PBE+D3(BJ) run on Mo3 Re1 S8 (Imm2), under biaxial strain of -1% in the (001) plane finished: lattice constant a = 3.102 Å, lattice constant b = 23.86 Å, lattice constant c = 5.469 Å, density = 5.994 g/cm³, mean distance to the nearest neighbour = 2.388 Å, shortest distance from Re to its first shell of neighbours = 2.373 Å
GGA-PBEsol run on BaSrZrTiO6 (F-43m) finished: lattice constant a = 8.098 Å, density = 5.754 g/cm³, mean distance to the nearest neighbour = 2.157 Å
GGA-PBEsol run on stephanite (Ag5SbS4), under biaxial strain of +2% in the (010) plane finished: lattice constant a = 7.843 Å, lattice constant b = 11.85 Å, lattice constant c = 8.732 Å, density = 6.459 g/cm³, mean distance to the nearest neighbour = 2.479 Å, shortest distance from S to its first shell of neighbours = 2.461 Å; vs experiment: Ag5SbS4 (Cmc21): a = 7.833, b = 12.458, c = 8.527 Å (single crystal, 293 K, single-crystal X-ray diffraction, on the paper's own axes); unstrained Ag5SbS4 (stephanite, Cmc21): density 6.25 g/cm³ (specific gravity of mineral)
r²SCAN run on HfS2, sheet finished: lattice constant a = 3.646 Å, mean distance to the nearest neighbour = 2.547 Å, height between the outermost atoms = 2.869 Å, shortest distance from Hf to its first shell of neighbours = 2.547 Å, longest distance from Hf to its first shell of neighbours = 2.547 Å
GGA-PBEsol run on HfNi2Si2 (I4/mmm), -1% biaxial strain in the (001) plane finished: lattice constant a = 3.674 Å, lattice constant c = 9.708 Å, density = 8.924 g/cm³, mean distance to the nearest neighbour = 2.360 Å, shortest distance from Ni to its first shell of neighbours = 2.240 Å, longest distance from Ni to its first shell of neighbours = 2.240 Å
GGA-PBEsol run on C1 O2 Sn2 (I-4m2), pressurized to 1.5 GPa finished: lattice constant a = 3.473 Å, lattice constant c = 11.61 Å, density = 6.677 g/cm³, mean distance to the nearest neighbour = 2.030 Å, shortest distance from O to its first shell of neighbours = 2.002 Å, longest distance from O to its first shell of neighbours = 2.002 Å
GGA-PBEsol run on Au1 In1 S3 (Cc), under biaxial strain of -0.75% in the (001) plane finished: lattice constant a = 5.836 Å, lattice constant b = 12.53 Å, lattice constant c = 6.444 Å, density = 5.936 g/cm³, mean distance to the nearest neighbour = 2.398 Å, shortest distance from S to its first shell of neighbours = 2.345 Å
PBE+D3(BJ) run on ordered SnS0.75Se1.25 (Cm), under biaxial strain of +2% in the (100) plane finished: lattice constant a = 24.16 Å, lattice constant b = 3.855 Å, lattice constant c = 6.663 Å, density = 5.367 g/cm³, mean distance to the nearest neighbour = 2.667 Å, shortest distance from Sn to its first shell of neighbours = 2.608 Å
GGA-PBEsol run on Co1 Fe15 (Pm-3m) finished: lattice constant a = 5.604 Å, density = 8.461 g/cm³, mean distance to the nearest neighbour = 2.426 Å
GGA-PBE run on Mn3Co3Pt2 (P4mm), +2% biaxial strain in the (001) plane (remark: not the ground state) finished: lattice constant a = 3.861 Å, lattice constant c = 7.250 Å, density = 11.24 g/cm³, mean distance to the nearest neighbour = 2.572 Å, shortest distance from Mn to its first shell of neighbours = 2.574 Å, longest distance from Mn to its first shell of neighbours = 2.817 Å
GGA-PBEsol run on MnZnO2 (P3m1) (remark: not the ground state) finished: lattice constant a = 3.300 Å, lattice constant c = 10.62 Å, density = 5.050 g/cm³, mean distance to the nearest neighbour = 2.005 Å, shortest distance from O to its first shell of neighbours = 1.984 Å, longest distance from O to its first shell of neighbours = 2.045 Å
GGA-PBE run on tetragonal molybdenum disilicide, under biaxial strain of +0.75% in the (110) plane finished: lattice constant a = 3.224 Å, lattice constant c = 7.928 Å, density = 6.132 g/cm³, mean distance to the nearest neighbour = 2.613 Å, shortest distance from Mo to its first shell of neighbours = 2.617 Å, longest distance from Mo to its first shell of neighbours = 2.659 Å; vs experiment: unstrained MoSi2 (tetragonal, I4/mmm): a = 3.2, c = 7.88 Å, density 6.24 g/cm³ (X-ray density)
GGA-PBE run on ordered Sn0.5Ge0.5O2 (Pmn21) finished: lattice constant a = 3.093 Å, lattice constant b = 9.341 Å, lattice constant c = 4.633 Å, density = 6.335 g/cm³, mean distance to the nearest neighbour = 1.963 Å, shortest distance from Ge to its first shell of neighbours = 1.911 Å
PBE+U run on F7 Fe1 Mg1 Tl2 (Imma) finished: lattice constant a = 7.740 Å, lattice constant b = 10.80 Å, lattice constant c = 8.388 Å
GGA-PBE run on GaP (R-3m) finished: lattice constant a = 3.882 Å, lattice constant c = 19.30 Å, density = 3.983 g/cm³, mean distance to the nearest neighbour = 2.311 Å; vs experiment: GaP (zincblende, F-43m): density 4.13 g/cm³ (300 K)
GGA-PBE run on ordered W0.875Mo0.125 (P-4m2) finished: lattice constant a = 5.084 Å, lattice constant c = 5.065 Å, density = 17.54 g/cm³, mean distance to the nearest neighbour = 2.612 Å, shortest distance from W to its first shell of neighbours = 2.532 Å, longest distance from W to its first shell of neighbours = 3.113 Å
r²SCAN run on Co1 Cu2 Ni2 (R3m), under biaxial strain of -0.75% in the (0001) plane finished: lattice constant a = 2.458 Å, lattice constant c = 30.95 Å, density = 9.334 g/cm³, mean distance to the nearest neighbour = 2.456 Å, shortest distance from Cu to its first shell of neighbours = 2.458 Å, longest distance from Cu to its first shell of neighbours = 2.549 Å
GGA-PBEsol run on Sc6NiTe2 (P-62m) finished: lattice constant a = 7.685 Å, lattice constant c = 3.683 Å, density = 5.144 g/cm³, mean distance to the nearest neighbour = 2.819 Å, shortest distance from Ni to its first shell of neighbours = 2.599 Å, longest distance from Ni to its first shell of neighbours = 2.599 Å; vs experiment: a = 7.741 Å (polycrystal, 295 K, powder X-ray diffraction)
GGA-PBE run on ordered Sn0.5Ge0.25Si0.25 (Pm) finished: lattice constant a = 7.512 Å, lattice constant b = 4.338 Å, lattice constant c = 10.64 Å, density = 4.857 g/cm³, mean distance to the nearest neighbour = 2.550 Å, β of the conventional cell = 90.23 °
GGA-PBEsol run on As2 Ba2 Ca1 (Cmc21), under biaxial strain of +3.6% in the (001) plane finished: lattice constant a = 4.880 Å, lattice constant b = 18.46 Å, lattice constant c = 7.910 Å, density = 4.330 g/cm³, mean distance to the nearest neighbour = 3.057 Å, shortest distance from Ca to its first shell of neighbours = 2.912 Å
LDA run on ordered Na0.75Li0.25S (P-3m1), under biaxial strain of +2.4% in the (0001) plane finished: lattice constant a = 4.397 Å, lattice constant c = 9.527 Å, density = 2.126 g/cm³, mean distance to the nearest neighbour = 2.486 Å, shortest distance from Na to its first shell of neighbours = 2.760 Å, longest distance from Na to its first shell of neighbours = 2.890 Å
PBE+D3(BJ) run on Hf2ZrSe5Te (Cm), -3% biaxial strain in the (100) plane finished: lattice constant a = 14.27 Å, lattice constant b = 3.632 Å, lattice constant c = 8.716 Å, density = 7.380 g/cm³, mean distance to the nearest neighbour = 2.665 Å, shortest distance from Se to its first shell of neighbours = 2.616 Å
r2SCAN+D3(BJ) run on arsenic trichloride (R-3), pressurized to 1 GPa finished: lattice constant a = 6.290 Å, lattice constant c = 18.71 Å, density = 2.817 g/cm³, mean distance to the nearest neighbour = 2.208 Å
GGA-PBEsol run on Hf3ZrO8 (Pmm2), at 2 GPa finished: lattice constant a = 3.562 Å, lattice constant b = 7.124 Å, lattice constant c = 5.143 Å, density = 9.601 g/cm³, mean distance to the nearest neighbour = 2.063 Å, shortest distance from Hf to its first shell of neighbours = 2.061 Å